triclinic Te2O2I7Br (No. 1), cell parameters taken from W2O2I7Br
functional: DFT-LDA
calculated minimum direct band gap: 0.369 eV

monoclinic YLa3B4S12 (No. 6)
functional: DSH
calculated minimum direct band gap: 3.324 eV

B7P3As2Sb2 (R3m)
functional: GW (G₀W₀@r2SCAN)
calculated minimum direct band gap: 2.057 eV

orthorhombic ordered Rb0.5Li0.5Br (No. 71), uniaxial strain ∥ [100]: -1.5%
functional: DD-r2SCANH
calculated minimum direct band gap: 7.337 eV

ilmenite-type SnCdO3
functional: DD-r2SCANH
calculated minimum direct band gap: 3.830 eV
measured: band gap = 3.07 eV (ilmenite)

trigonal BeBaPH (No. 156)
functional: HSE
calculated minimum direct band gap: 2.766 eV

LiHfIrSi (F-43m)
functional: HLE17
calculated minimum direct band gap: 2.230 eV

rhombohedral Ga3InZn2O8 (No. 166)
functional: HSE
calculated minimum direct band gap: 3.859 eV

rhombohedral LaF2Cl (No. 166)
functional: DD-RSH-CAM
calculated minimum direct band gap: 9.498 eV

trigonal Al3GaN2P2 (No. 156), (0001) in-plane biaxial strain of +3%
functional: HSE12s
calculated minimum direct band gap: 0.332 eV

orthorhombic Zn3PbSe2Te2 (No. 38)
functional: vdW-DF3-opt1
calculated minimum direct band gap: 1.105 eV

cubic OsSrLi2O6 (No. 225)
functional: r²SCAN
calculated minimum direct band gap: 1.065 eV

rhombohedral BiBa2SbO6 (No. 148)
functional: HSE
calculated minimum direct band gap: 4.026 eV

ZnZrF6 (R-3), +1.6% uniaxial strain along [0001], other dimensions held
functional: ωB97X
calculated minimum direct band gap: 14.20 eV

rhombohedral Zn3Cd2SSe4 (No. 160)
functional: HSE
calculated minimum direct band gap: 1.824 eV

1T-HfSe2 (No. 164), uniaxial strain ∥ [11-20]: -2.4%
functional: HSE06+D3(BJ)
calculated minimum direct band gap: 1.756 eV
strain energy per atom: 5.797 meV per atom
axial stress under uniaxial loading (tensile positive): -3.301 GPa
measured: unstrained HfSe2 (1T, P-3m1): smallest direct gap = 2.02 eV (reflectivity)

tetragonal NbCuNa2S4 (No. 121)
functional: r²SCAN
calculated minimum direct band gap: 1.459 eV

InGa6P7 (I-4m2)
functional: BEEF-vdW
calculated minimum direct band gap: 1.288 eV

trigonal SiO2 (No. 164)
functional: SCAN
calculated minimum direct band gap: 7.535 eV
measured: SiO2 (P42/mnm): optical gap = 8.75 eV (single crystal, 290 K, optical absorption threshold)

skippenite (Bi2Se2Te) (R-3m), -0.75% biaxial strain in the (0001) plane
functional: LDA (VWN)
calculated minimum direct band gap: 0.643 eV
measured: unstrained Bi2Se2Te (alloy, R-3m): band gap = 0.25 eV (ARPES at 10-80 K)

rhombohedral BaCN2 (No. 166), (0001) in-plane biaxial strain of -0.5%
functional: HSE
calculated minimum direct band gap: 5.068 eV
strain energy per atom: 0.316 meV per atom
avg. in-plane stress (+ = tension): -0.371 GPa

orthorhombic TlPS3 (No. 71)
functional: M06
calculated minimum direct band gap: 3.476 eV

SiGe (C2/m), at 2 GPa
functional: HSE
calculated minimum direct band gap: 1.386 eV

orthorhombic Ga2ScN3 (No. 44)
functional: HSE
calculated minimum direct band gap: 3.797 eV

HgZn4SeTe4 (Cm), +1.5% biaxial strain in the (001) plane
functional: DSH
calculated minimum direct band gap: 1.627 eV

monoclinic ordered Hg0.25Zn0.75S (No. 8), at 1 gigapascals
functional: r²SCAN
calculated minimum direct band gap: 1.657 eV

Au2InAlSe4 (I-4)
functional: HISS
calculated minimum direct band gap: 0.846 eV

Mg2ThS4 (Cmmm)
functional: HSE
calculated minimum direct band gap: 3.239 eV

tetragonal SnCaN2 (No. 122)
functional: B1WC
calculated minimum direct band gap: 2.380 eV
measured: SnCaN2 (R-3m): band gap = 2.3 eV (UV-vis diffuse reflectance)

trigonal ZnAuLaP2 (No. 156)
functional: r2SCAN+D3(BJ)-ATM
remark: doubtful: the gap is so narrow that the bands may be crossed or inverted
calculated minimum direct band gap: 0.188 eV

monoclinic Rb2SiF2Cl4 (No. 12)
functional: r2SCAN0
calculated minimum direct band gap: 7.124 eV

tetragonal Sr4Sb2O (No. 107), (001) in-plane biaxial strain of +2.4%
functional: GGA-PBEsol
calculated minimum direct band gap: 1.068 eV